At the GW (G0W0@r²SCAN) level, rhombohedral thorium nitride fluoride [R-3m, rhombohedral] (start: r²SCAN) shows a calculated band gap of 3.8 eV. When it is measured, the band gap is 3.0 eV (approximate experimental value).

According to HSE, monoclinic Mg3 S2 Se1 [Cc, monoclinic] has a calculated band gap of 4.1 eV.

At the HSE level, monoclinic N2 O1 Zr2 [C2/m, monoclinic] shows a calculated band gap of 2.9 eV.

At the HSE level, Sb(N3)3 [R-3] shows a calculated band gap of 3.7 eV.